Relaxed structures from a DFT study of Ca on Ti's site in TiO2 (I41/amd)

They can include metastable forms and reference structures, such as a clean host or a free molecule. Learned potentials proposed many of the starting structures, and made any amorphous part.

A periodic cell (CaO48Ti23), relaxed in DD-RSH-CAM with forces of up to 0.14 eV/Å left:
72
Lattice="0 0 9.58 -7.5551 7.5551 0 -9.4438 -1.8888 4.79" pbc="T T T"
Ti -3.816 2.846 1.25
Ti -7.537 6.38 1.37
O -9.427 6.593 1.65
O -5.701 2.826 1.656
O -7.592 2.89 3.142
O -7.54 6.609 3.219
O -11.348 6.656 3.173
O -3.875 2.851 3.265
Ti -5.666 -0.944 3.61
Ti -5.657 2.804 3.637
Ti -9.474 2.951 3.569
Ti -9.493 6.676 3.612
O -9.442 1.019 3.699
O -1.946 0.985 4.006
O -13.234 4.729 4.032
O -9.462 4.824 3.958
O -5.723 0.929 4.051
O -5.685 4.715 4.06
O -9.402 -1.375 5.191
O -9.447 2.983 5.438
O -9.458 6.647 5.55
O -5.646 -0.969 5.564
O -13.242 2.849 5.578
O -5.699 2.821 5.606
Ca -9.471 0.851 5.91
Ti -1.975 0.975 5.944
Ti -5.66 0.925 6.037
Ti -13.193 4.714 6.003
Ti -9.447 4.743 5.953
Ti -5.662 4.697 6.007
O -3.782 0.936 6.41
O -11.32 4.74 6.43
O -7.555 4.725 6.423
O -7.419 0.821 6.54
O -15.097 4.655 6.467
O -11.507 0.957 6.556
O -1.875 0.99 7.879
O -5.581 0.947 8.032
O -13.195 4.714 7.977
O -9.412 4.745 7.97
O -5.703 4.734 7.995
O -9.446 0.888 8.195
Ti -7.559 4.451 8.341
Ti -7.61 0.832 8.374
Ti -11.312 0.992 8.407
Ti -3.787 0.974 8.41
Ti -15.047 4.671 8.417
Ti -11.297 4.743 8.401
O -7.48 -0.993 8.811
O -7.546 2.75 8.752
O -11.328 2.864 8.819
O -3.749 2.861 8.841
O -11.266 6.621 8.819
O -7.547 6.981 9.024
O -7.551 4.675 10.271
O -7.504 0.926 10.391
O -3.772 0.95 10.364
O -11.404 0.981 10.395
O -15.084 4.702 10.378
O -11.347 4.743 10.352
Ti -7.448 -0.988 10.755
Ti -7.569 2.729 10.84
Ti -11.343 2.845 10.784
Ti -11.303 6.623 10.767
O -9.428 -0.905 11.029
O -9.461 2.883 11.137
O -5.621 -0.959 11.186
O -13.252 2.839 11.235
O -7.527 -0.941 12.672
O -11.355 2.904 12.736
Ti -9.45 -0.69 12.835
Ti -13.227 2.837 13.192
